Simulation summary

With optPBE-vdW, we obtain for NaAlPH [P63mc, no. 186] an enthalpy of formation of -0.57 eV/atom. Calculations on Sr2CdCu intermetallic [R3m, no. 160] with vdW-DF3-opt1 yield a theoretical Eg of 0.00 eV. Calculations on CsRbBr4 [C2/m] with r²SCAN (remark: doubtful) yield an effective mass of electrons of 1.11 m_0. Calculations on Mg2AuGa3 [Pmm2] with rMS-RPBEl (remark: doubtful: it includes the strain energy of another functional's geometry) yield an enthalpy of formation of -0.29 eV/atom. With DFT-LDA, we obtain for TiPt5 [Cmmm] a density of states within about 0.2 eV of the Fermi energy of 0.832 states/eV per atom. With optB88-vdW, we obtain for Mg5Au intermetallic [P4/mmm, no. 123] (lattice fixed to that of Mg5Ni) a density of states within about 0.2 eV of the Fermi energy of 0.364 states/eV per atom. Calculations on Ta2Nb3VAsP5 [Cm, no. 8] with SevenNet-0 (machine-learned potential) yield an enthalpy of formation of -0.83 eV/atom. With r²SCAN, we obtain for Nb4B2SnTe [P-6m2, no. 187] (-2.4% [11-20] uniaxial strain) an avg. transverse strain εT of 0.661 %. Calculations on In4AsBi3 [P-43m, no. 215] with r²SCAN yield a lowest zone-center optical phonon frequency (negative if imaginary) of 27.83 cm-1. Calculations on BaMnGe (barium manganese germanide) [P4/nmm, no. 129] ((100) biaxial strain, ε∥ = -3%, ε⊥ = 0) with r²SCAN yield a density of states within about 0.2 eV of the Fermi energy of 0.573 states/eV per atom, a spin polarisation in the vicinity of the Fermi level of -0.57 %, a largest on-site spin moment of 4.101 μ_B, an energy relative to the unstrained structure of 9.529 meV atom⁻¹ and a half-trace of the in-plane stress tensor (compression negative) of -1.727 GPa. As measured, unstrained BaMnGe (P4/nmm) has an ordered moment of 3.7 μB (for Mn, by neutron diffraction). With GGA-PBEsol, we obtain for iridium diboride [Pmmn, no. 59] a density of states within about 0.4 eV of the Fermi energy of 0.273 states/eV per atom, an isotropic shear modulus μ (Hill approximation) of 105.6 GPa, an E_VRH of 283.1 GPa, an isotropic Poisson ratio (VRH) of 0.340, a polycrystalline longitudinal elastic wave velocity vl of 5.883 km s⁻¹ and a transverse sound velocity vt of the polycrystalline aggregate of 2.897 km s⁻¹. With MACE-MPA-0 (machine-learned potential), we obtain for HfZr2O [Cmmm] an incompressibility of 165 GPa.